DFT results

crystal	space group	theory	V/N [Å3/atom]	expt.
Ni	Fm-3m	GGA-PBEsol	10.4	volume = 10.94 Å³/atom (293 K, diffraction)
Mg₃ZnO₄	No. 123	rigid-ion Morse (force field)	9.4	-
MoWP2I2	P-6m2	LDA	19.8	-
SiC	No. 156	PET-MAD-S 1.6 (machine-learned potential)	10.6	SiC (R3m): volume = 10.36 Å³/atom (diffraction)